First-principles data

Crystal	Symmetry	System	Theory	Remark	Result	measured
tetragonal MgPtRh2	P4/mmm, #123	point defect V_Mg^0, 32-atom host supercell	HSE06	-	mean density of states in a window of roughly ±0.4 eV centred on E_F 0.530 states/eV per atom	-
Al6PAs4Sb	Pm	Se substituting for Sb, 1 in 4	HSE06	-	calculated largest spacing between adjacent energy levels near the Fermi level 1.800 eV; calculated electronic gap between occupied and empty levels 0.000 eV	-
cubic CuInNi4	F-43m, #216	point defect O_i^0, 24-atom host supercell	r2SCAN	not the ground state; doubtful	mean density of states in a window of roughly ±0.4 eV centred on E_F 0.880 states/eV per atom	-
tetragonal AlPd3	I4/mcm, #140	(101) surface plane, 4.4 Å thick	PBEsol	-	calculated band gap 0.00 eV	-
orthorhombic Cu2SSe2Sn	Cmc21, #36	-	PET-OMat-S (machine-learned potential)	-	heat of formation -0.28 eV atom⁻¹	-
CrAg8	I4/mmm	-	r2SCAN	doubtful	spin polarization near the Fermi level -12.12 %	-
NaCdAs	F-43m	(110) surface, 4.6 Å film	HISS	-	calculated E_g^dir 1.371 eV	-
monoclinic Cr2Cu2S6Sb	C2/m, #12	-	r2SCAN	-	heat of formation -0.59 eV atom⁻¹	-
hexagonal CdSnYb	P-62m, #189	-	r2SCAN	-	unit cell dimension a 7.595 angstrom; cell length c 4.632 angstrom; crystallographic density D_x 8.703 g/cm^3; average nearest-neighbour interatomic distance 3.017 angstrom; smallest interatomic separation 2.899 angstrom	a = 7.594, c = 4.679 Å (hexagonal, 300 K, powder XRD)
rhombohedral BiFeO3	R-3, #148	point defect Sn_Bi, substituted fraction x = 1/8	vdW-DF-cx	doubtful: it includes the strain energy of another functional's geometry	ΔE_sub -0.56 eV	-
tetragonal IrO2	P42/mnm, #136	point defect S_O, substituted fraction x = 1/16	mBEEF	-	mean density of states in a window of roughly ±0.4 eV centred on E_F 0.461 states/eV per atom	-
BiSbTe3	-	2D sheet	PBEsol+D3	-	m_e* 0.09 m₀	-
monoclinic Au6Ba2In3Tl3	Pm, #6	-	HISS	-	calculated band gap 0.00 eV	-
NbW2Si6	I4/mmm	(110) surface, 6.8 Å film	PBEsol	-	mean density of states in a window of roughly ±0.2 eV centred on E_F 0.685 states/eV per atom	-
Y6RhZn5	Cmmm	-	MACE-MPA-0 (machine-learned potential)	-	lowest zone-center optical phonon frequency (negative if imaginary) 47.83 1/cm	-
tetragonal AlCu2GaTe4	I-42m, #121	point defect Hg_Cu, substituted fraction x = 1/8	r2SCAN	doubtful	ΔE_sub 0.80 eV	-